* InNbS₃, free-standing 2D crystal, in-plane ε_xx = ε_yy = -0.75%: DFT-PBE (remark: doubtful) work function 4.3 eV
* Co₅AgNi₄ [P3m1, trigonal]: PET-OMat-S (machine-learned potential) (remark: without LO-TO splitting) maximum zone-center phonon frequency (no LO-TO splitting) 288 cm⁻¹
* Ta2Re2SeTe7 [P3m1]: r2SCAN+rVV10 ΔH_f -0.1 eV per atom
* Ag3Cu2NiAl2 [Amm2]: DFT-PBEsol ΔH_f -0.1 eV per atom
* tungsten hemicarbide [P-31m, trigonal]: LAK cell volume per atom 13 A^3/atom
* hexagonal gadox [P-3m1, trigonal]: DFT-PBEsol cell volume per atom 17 A^3/atom [lab value: volume = 17.12 Å³/atom (diffraction)]
* gamma-Ge3N4 [Fd-3m]: PET-OMat-S+D3(BJ) (machine-learned potential) cell volume per atom 10 A^3/atom
* wurtzite magnesium monoxide, pressure: 6 GPa: WC theoretical direct gap E_g,dir 3.503 eV [lab value: MgO (Fm-3m) at ambient pressure: band gap = 7.7 eV (approximate)]
* Mo3C2 [P63/mmc]: LAK (remark: doubtful: it includes the strain energy of another functional's geometry) ΔH_f 0.2 eV per atom [lab value: Mo3C2 (phase not stated): formation enthalpy = -64 kJ/mol]
* Pd₃Au₂CuSn₆ [P-3m1, trigonal]: rSCAN electronic DOS in a window of about ±0.4 eV centered on the Fermi energy 0.352 states/eV per atom
* Nb₂CN [P4/mmm, tetragonal], (001) plane strained biaxially by -1%: DFT-r2SCAN cell volume per atom 11 A^3/atom
* MgZnO₂ [P3m1, trigonal]: DFT-PBE (remark: without LO-TO splitting) maximum zone-center phonon frequency (no LO-TO splitting) 516 cm⁻¹
* cesium strontium bromide [Pnma, orthorhombic], uniaxially strained by -2.25% along [010]: DFT-PBEsol cell volume per atom 39 A^3/atom
* In3GaSe4 [Pm]: PET-OMat-S+D3(BJ) (machine-learned potential) cell volume per atom 28 A^3/atom
* rutile niobium(IV) oxide: LAK electronic DOS in a window of about ±0.2 eV centered on the Fermi energy 0.444 states/eV per atom
* GeSi2C2Sn [P3m1], +1.5% biaxial strain in the (0001) plane: DFT-PBEsol electronic DOS in a window of about ±0.4 eV centered on the Fermi energy 0.103 states/eV per atom, strain energy 5.650 meV/atom, mean in-plane stress σ_∥ (positive = tensile) 3.870 GPa